{"formula": "orthorhombic CsTmZnTe3 (cesium thulium zinc telluride)", "sg": "Cmcm, no. 63", "case": "structure from r2SCAN with the rVV10 vdW correction", "xc": "DD-RSH-CAM", "remark": "4f levels left out", "calculated electronic band gap [eV]": 2.5}
{"formula": "PbBrF", "sg": "P4/nmm", "xc": "HSE", "calculated electronic band gap [eV]": 3.6}
{"formula": "Cd12Ge17B8O58", "sg": "P-4", "xc": "DFT-LDA", "calculated electronic band gap [eV]": 2.1, "measured": "Cd12Ge17B8O58 (phase not stated): band gap 4.27 eV (powder)"}
{"formula": "spinel ZnCo2O4", "case": "r2SCAN+U relaxed structure", "xc": "an optimally tuned hybrid with spin-orbit coupling", "calculated electronic band gap [eV]": 2.4, "measured": "ZnCo2O4 (Fd-3m): band gap 1.3 eV (film, x-ray photoemission and absorption with optical spectroscopy)"}
{"formula": "kesterite Cu2ZnGeS4", "sg": "I-4, no. 82", "xc": "r2SCANh", "calculated electronic band gap [eV]": 1.8, "measured": "band gap 2.25 eV (single crystal, spectroscopic ellipsometry at room temperature)"}
{"formula": "monoclinic ZnAs2", "case": "with r2SCAN cell and atomic positions", "xc": "DD-r2SCANH with spin-orbit coupling", "calculated electronic band gap [eV]": 0.9, "measured": "band gap 0.9 eV (298 K)"}
{"formula": "tetragonal Ru-In compound RuIn3", "sg": "P4_2/mnm, no. 136", "xc": "revPBE", "calculated electronic band gap [eV]": 0.3}
{"formula": "Bi7O5F11", "sg": "C2", "xc": "r2SCAN0", "remark": "it relaxed far from the starting structure", "calculated electronic band gap [eV]": 6.5, "measured": "band gap 4.05 eV (UV-vis diffuse reflectance)"}
{"formula": "B1 PbS", "xc": "HSE", "calculated electronic band gap [eV]": 0.8, "measured": "band gap 0.41 eV (powder, diffuse reflectance)"}
{"formula": "rock-salt YN", "sg": "Fm-3m", "case": "on the r2SCAN structure", "xc": "HSE06 with spin-orbit coupling", "calculated electronic band gap [eV]": 1.1, "measured": "band gap 1.5 eV"}
{"formula": "monoclinic Bi1 Cd1 Cl1 O2", "sg": "P2_1/m, no. 11", "xc": "B3LYP", "remark": "it relaxed far from the starting structure", "calculated electronic band gap [eV]": 4.3}
{"formula": "rhombohedral B8 Ce15 N25", "sg": "R-3c, no. 167", "case": "with r2SCAN cell and atomic positions", "xc": "mTASK", "calculated electronic band gap [eV]": 0.0}
{"formula": "monazite-type SrSeO4", "case": "with r2SCAN cell and atomic positions", "xc": "G₀W₀@r2SCAN", "calculated electronic band gap [eV]": 7.4}
{"formula": "wurtzite CdSe", "sg": "P63mc", "case": "on the r2SCAN+rVV10 structure", "xc": "HISS", "calculated electronic band gap [eV]": 2.0, "measured": "band gap 1.74 eV (300 K)"}
{"formula": "Cu2O(SO4)", "sg": "C2/m", "xc": "vdW-DF2", "calculated electronic band gap [eV]": 0.3}
{"formula": "monoclinic In2 Li2 S6 Si1", "sg": "Cc, no. 9", "case": "with r2SCAN cell and atomic positions", "xc": "evGW0", "calculated electronic band gap [eV]": 4.1, "measured": "band gap 3.61 eV"}